BEEF-vdW predicts that NbVCN (P4/nmm) has a density of states within about 0.2 eV of the Fermi energy of 0.651 states/eV per atom. r2SCAN meta-GGA gives Bi3Zn2Ca2Sr2As (Cm) a V/N of 29.7 Å^3/atom. HSE06 hybrid DFT predicts that β-TiAl2O5 (Cmcm) (+2% uniaxial strain along [001], other dimensions held) has a calculated Eg^dir of 5.014 eV. HSEsol predicts that A15 Nb3Sb has a calculated VBM–CBM gap of 0.00 eV. Experiment gives Nb3Sb (Pm-3n) a band gap of 0 eV (A15, a metal, no gap). GGA-PBEsol predicts that BaGeAs2O8 (C2/m) has a frequency of the lowest Γ-point optical mode (negative values denote imaginary frequencies) of 53.18 cm-1, a mean electronic dielectric constant ε∞ of 3.397 and a mean long-wavelength refractive index of 1.843. HSE06 hybrid DFT predicts that LiRh3Ca2 (R-3m) has an incompressibility of 87 GPa. r2SCAN meta-GGA gives AgMgCsS2 (Cmme) (+3% biaxial strain in the (010) plane) a frequency of the lowest Γ-point optical mode (negative values denote imaginary frequencies) of 28.55 cm-1. MGGAC gives W3Zr2TaC3 (P3m1) a density of states within about 0.2 eV of the Fermi energy of 0.401 states/eV per atom. HISS gives CoPdO2 delafossite (+1.5% uniaxial strain along [1-100]) (remark: without LO-TO splitting) a highest optical phonon frequency at Γ of 788 cm-1. Measurements on unstrained CoPdO2 (delafossite, R-3m) find a highest zone-centre phonon of 730 cm⁻¹ (single crystal). PET-OMat-S (machine-learned potential) predicts that Zn4BeMgSe6 (P3m1) has a V/N of 23.1 Å^3/atom. GGA-PBEsol gives NbHf3CN3 (Pm-3m) (remark: without LO-TO splitting) a highest optical phonon frequency at Γ of 599 cm-1. SOGGA predicts that Cu3AsTe4 (I-42m) has a calculated VBM–CBM gap of 0.00 eV. GGA-PBEsol predicts that CsPbSb (R3m) has a frequency of the lowest Γ-point optical mode (negative values denote imaginary frequencies) of 49.47 cm-1, a κl,avg (300 K) of 0.998 W/(m·K), a phonon thermal conductivity perpendicular to the c-axis at 300 K of 0.946 W/(m·K), a lattice thermal conductivity in the c direction at 300 K of 1.102 W/(m·K) and a mean phonon thermal conductivity κph at 300 K, excluding phonon-isotope scattering of 0.999 W/(m·K). HSE06 hybrid DFT predicts that AlIr3Ti2 (P4/mmm) has an enthalpy of formation of -1.10 eV atom⁻¹. PET-OMAD-S (machine-learned potential) predicts that Ag2MgSrSi2 (P-3m1) has a V/N of 20.1 Å^3/atom. GGA-PBEsol gives Li4RbCsI6 (C2/m) a V/N of 34.8 Å^3/atom. HSE06 hybrid DFT gives AlGa3N2As2 (Cm) a V/N of 16.4 Å^3/atom. HISS gives SnB2TiSe6 (R-3) a calculated VBM–CBM gap of 1.15 eV. MACE-MPA-0 (machine-learned potential) gives Zn6PdCa (P4/mmm) a V/N of 18.8 Å^3/atom. GGA-PBEsol gives HgHf5 (P4/mmm) a density of states within about 0.2 eV of the Fermi energy of 1.147 states/eV per atom. SG4 gives Ti2CuSbP2 (Pmm2) a V/N of 15.5 Å^3/atom. PBEsol+DMFT predicts that L12 SnPd3 (-0.75% biaxial strain in the (111) plane) has a max. long-lived d moment (PM state) of 0.006 μB, a max. d-shell μ_inst of 0.674 μB and a quasiparticle mass renormalisation of 1.027. MACE-MPA-0 (machine-learned potential) gives RhRu7 (Fmm2) an enthalpy of formation of 0.00 eV atom⁻¹. GGA-PBEsol predicts that Mg2Cd4S3Se3 (P3m1) (-1% biaxial strain in the (0001) plane) (remark: doubtful) has a mean electronic dielectric constant ε∞ of 5.973 and a mean long-wavelength refractive index of 2.444. HSE06 hybrid DFT predicts that BiY6O12 (R-3) (-3% biaxial strain in the (11-20) plane) has a density of states within about 0.4 eV of the Fermi energy of 0.254 states/eV per atom, an elastic strain energy of 16.32 meV/atom and a mean biaxial stress (tension positive) of -7.429 GPa. r²SCAN+D3(BJ) gives As4Se3Te3 (Cm) (-2% biaxial strain in the (100) plane) a frequency of the lowest Γ-point optical mode (negative values denote imaginary frequencies) of 37.56 cm-1. GFN1-xTB (tight binding) gives γ-CuBr (at 1 GPa) a calculated VBM–CBM gap of 2.20 eV. Measurements on CuBr (cubic, F-43m) at ambient pressure find a band gap of 2.94 eV (293 K). GGA-PBEsol gives YLa3O8 (Cm) an effective mass of electrons of 1.32 m_0. r2SCAN meta-GGA predicts that RhBaGe3 (Fmm2) has a density of states within about 0.4 eV of the Fermi energy of 0.417 states/eV per atom. LDA (VWN) gives Na2ThP2 (P-3m1) (remark: doubtful) a hole effective mass (harmonic mean over directions) of 1.111 m_0. DFT-LDA gives CdCuAgSiSe4 (I-4) a calculated Eg^dir of 0.165 eV. r2SCAN meta-GGA gives Sc2SiGeSe6 (R3) (-3% biaxial strain in the (0001) plane) a calculated Eg^dir of 1.484 eV.